DFT results

r2SCAN meta-GGA gives cubic Ag2O in Pn-3m an electron density-of-states effective mass of 0.52 m_0, a m*_e along the lightest axis of 0.53 m_0, a heaviest principal electron mass of 0.53 m_0, an energy separation to the next conduction band at the CBM of 2.23 eV, a hole density-of-states effective mass of 2.57 m_0 and a lowest hole effective mass in any crystal direction of 1.13 m_0. Experiment gives it an electron mass of 0.7 m_e.
r2SCAN meta-GGA gives Sr2VN3 in C2/c an electron density-of-states effective mass of 1.27 m_0, a m*_e along the lightest axis of 0.40 m_0, a heaviest principal electron mass of 3.84 m_0, an energy separation to the next conduction band at the CBM of 0.24 eV, a hole density-of-states effective mass of 2.70 m_0 and a lowest hole effective mass in any crystal direction of 0.90 m_0.
r²SCAN+rVV10 predicts that Ga2LaI5 in P2_1/m has an electron density-of-states effective mass of 3.10 m_0, a m*_e along the lightest axis of 1.87 m_0, an energy separation to the next conduction band at the CBM of 0.22 eV, a hole density-of-states effective mass of 1.61 m_0, a lowest hole effective mass in any crystal direction of 0.31 m_0 and a separation ΔE between the top valence band and the next lower band at the hole band edge of 0.24 eV.
r²SCAN+D4 gives Bi2TeS2 in R3m an electron density-of-states effective mass of 0.334 m_0, a m*_e along the lightest axis of 0.233 m_0, a heaviest principal electron mass of 0.983 m_0, an energy separation to the next conduction band at the CBM of 0.94 eV, a hole density-of-states effective mass of 1.828 m_0 and a lowest hole effective mass in any crystal direction of 0.69 m_0.
r²SCAN+rVV10 predicts that takedaite (Ca3B2O6) has an electron density-of-states effective mass of 0.56 m_0, a m*_e along the lightest axis of 0.39 m_0, a heaviest principal electron mass of 0.69 m_0, an energy separation to the next conduction band at the CBM of 0.98 eV, a hole density-of-states effective mass of 4.28 m_0 and a lowest hole effective mass in any crystal direction of 1.28 m_0.
r²SCAN+rVV10 gives AuRbI3 in C2/m an electron density-of-states effective mass of 1.10 m_0, a m*_e along the lightest axis of 0.11 m_0, an energy separation to the next conduction band at the CBM of 2.72 eV, a hole density-of-states effective mass of 1.03 m_0, a lowest hole effective mass in any crystal direction of 0.25 m_0 and a maximum eigenvalue of the hole effective-mass tensor of 3.09 m_0.
r²SCAN+D4 gives Li3Au(OH)2 in Pmmn an electron density-of-states effective mass of 0.54 m_0, a minimum CB to CB+1 separation ΔE_min around the CBM of 1.20 eV, a m*_e along the lightest axis of 0.38 m_0, a heaviest principal electron mass of 0.66 m_0, an energy separation to the next conduction band at the CBM of 1.47 eV and a hole density-of-states effective mass of 7.16 m_0.
r2SCAN meta-GGA gives LiSiON in P3m1 an electron density-of-states effective mass of 3.81 m_0, a m*_e along the lightest axis of 0.39 m_0, a heaviest principal electron mass of 24.8 m_0, an energy separation to the next conduction band at the CBM of 3.00 eV, a hole density-of-states effective mass of 9.38 m_0 and a lowest hole effective mass in any crystal direction of 2.76 m_0.
r²SCAN+rVV10 gives MnLiSb in P4/nmm an electron density-of-states effective mass of 3.46 m_0, a m*_e along the lightest axis of 1.28 m_0, a heaviest principal electron mass of 2.17 m_0, an energy separation to the next conduction band at the CBM of 0.00 eV, a hole density-of-states effective mass of 2.86 m_0 and a lowest hole effective mass in any crystal direction of 0.73 m_0.
r²SCAN+rVV10 predicts that ordered AlSb0.2As0.8 in Imm2 has an electron density-of-states effective mass of 0.44 m_0, a m*_e along the lightest axis of 0.26 m_0, a heaviest principal electron mass of 0.65 m_0, an energy separation to the next conduction band at the CBM of 0.78 eV, a hole density-of-states effective mass of 0.90 m_0 and a lowest hole effective mass in any crystal direction of 0.14 m_0.
r²SCAN+rVV10 gives GaGeTe3 in R-3 an electron density-of-states effective mass of 0.40 m_0, a m*_e along the lightest axis of 0.40 m_0, a heaviest principal electron mass of 0.42 m_0, an energy separation to the next conduction band at the CBM of 0.99 eV, a hole density-of-states effective mass of 2.49 m_0 and a lowest hole effective mass in any crystal direction of 0.29 m_0.
r²SCAN+D4 predicts that PtI2 in Pnma has an electron density-of-states effective mass of 5.16 m_0, a minimum CB to CB+1 separation ΔE_min around the CBM of 0.00 eV, a m*_e along the lightest axis of 0.31 m_0, a heaviest principal electron mass of 9.90 m_0, an energy separation to the next conduction band at the CBM of 0.11 eV and a hole density-of-states effective mass of 2.43 m_0.
r²SCAN+D4 predicts that BiOHS in P2_1 has an electron density-of-states effective mass of 0.36 m_0, a minimum CB to CB+1 separation ΔE_min around the CBM of 1.42 eV, a m*_e along the lightest axis of 0.20 m_0, a heaviest principal electron mass of 0.57 m_0, an energy separation to the next conduction band at the CBM of 1.67 eV and a hole density-of-states effective mass of 0.91 m_0.
r²SCAN+rVV10 predicts that CdHgCs2Cl6 in Fm-3m has an electron density-of-states effective mass of 0.23 m_0, a m*_e along the lightest axis of 0.23 m_0, a heaviest principal electron mass of 0.23 m_0, an energy separation to the next conduction band at the CBM of 5.00 eV, a hole density-of-states effective mass of 4.20 m_0 and a lowest hole effective mass in any crystal direction of 0.67 m_0.
r2SCAN meta-GGA gives Hg4B6O13 in I-43m an electron density-of-states effective mass of 0.52 m_0, a m*_e along the lightest axis of 0.55 m_0, a heaviest principal electron mass of 0.55 m_0, an energy separation to the next conduction band at the CBM of 3.22 eV, a hole density-of-states effective mass of 28.68 m_0 and a lowest hole effective mass in any crystal direction of 13.34 m_0.
r2SCAN meta-GGA predicts that glaserite-type MoTl2O4 has an electron density-of-states effective mass of 5.60 m_0, a m*_e along the lightest axis of 1.42 m_0, a heaviest principal electron mass of 2.88 m_0, an energy separation to the next conduction band at the CBM of 0.52 eV, a hole density-of-states effective mass of 4.10 m_0 and a lowest hole effective mass in any crystal direction of 1.50 m_0.
r2SCAN meta-GGA predicts that Se5S in P2/c has an electron density-of-states effective mass of 1.08 m_0, a m*_e along the lightest axis of 0.22 m_0, a heaviest principal electron mass of 4.60 m_0, an energy separation to the next conduction band at the CBM of 0.26 eV, a hole density-of-states effective mass of 0.60 m_0 and a lowest hole effective mass in any crystal direction of 0.14 m_0.
r²SCAN+rVV10 predicts that Pb4OSe3 in Pmmn has an electron density-of-states effective mass of 0.66 m_0, a m*_e along the lightest axis of 0.15 m_0, a heaviest principal electron mass of 8.48 m_0, an energy separation to the next conduction band at the CBM of 0.22 eV, a hole density-of-states effective mass of 1.47 m_0 and a lowest hole effective mass in any crystal direction of 0.23 m_0.
r²SCAN+rVV10 gives NbS3-I in P-1 an electron density-of-states effective mass of 1.25 m_0, a m*_e along the lightest axis of 0.32 m_0, a heaviest principal electron mass of 3.73 m_0, an energy separation to the next conduction band at the CBM of 0.21 eV, a hole density-of-states effective mass of 3.64 m_0 and a lowest hole effective mass in any crystal direction of 1.01 m_0.
r2SCAN meta-GGA gives SrIn2O4 in Pnma an electron density-of-states effective mass of 0.27 m_0, a m*_e along the lightest axis of 0.26 m_0, a heaviest principal electron mass of 0.30 m_0, an energy separation to the next conduction band at the CBM of 1.93 eV, a hole density-of-states effective mass of 15.55 m_0 and a lowest hole effective mass in any crystal direction of 2.70 m_0.
r²SCAN+rVV10 gives ZnAs2 in P21/c an electron density-of-states effective mass of 0.17 m_0, a m*_e along the lightest axis of 0.10 m_0, a heaviest principal electron mass of 0.29 m_0, an energy separation to the next conduction band at the CBM of 0.50 eV, a hole density-of-states effective mass of 0.89 m_0 and a lowest hole effective mass in any crystal direction of 0.12 m_0. When it is measured, the electron mass is 0.35 m_e (monoclinic) and the hole mass is 0.89 m_e (analysis of exciton-polariton optical spectra).
r2SCAN meta-GGA gives ZnLiKO2 in P3m1 an electron density-of-states effective mass of 0.35 m_0, a m*_e along the lightest axis of 0.33 m_0, a heaviest principal electron mass of 0.43 m_0, an energy separation to the next conduction band at the CBM of 3.37 eV, a hole density-of-states effective mass of 5.41 m_0 and a lowest hole effective mass in any crystal direction of 2.20 m_0.
r²SCAN+D4 gives chalcostibite CuSbS2 in Pnma an electron density-of-states effective mass of 2.55 m_0, a minimum CB to CB+1 separation ΔE_min around the CBM of 0.00 eV, a m*_e along the lightest axis of 0.41 m_0, a heaviest principal electron mass of 1.13 m_0, an energy separation to the next conduction band at the CBM of 0.00 eV and a hole density-of-states effective mass of 3.18 m_0.
r2SCAN meta-GGA predicts that CaSb2O6 in P321 has an electron density-of-states effective mass of 0.38 m_0, a m*_e along the lightest axis of 0.38 m_0, a heaviest principal electron mass of 0.41 m_0, an energy separation to the next conduction band at the CBM of 2.44 eV, a hole density-of-states effective mass of 15.93 m_0 and a lowest hole effective mass in any crystal direction of 6.19 m_0.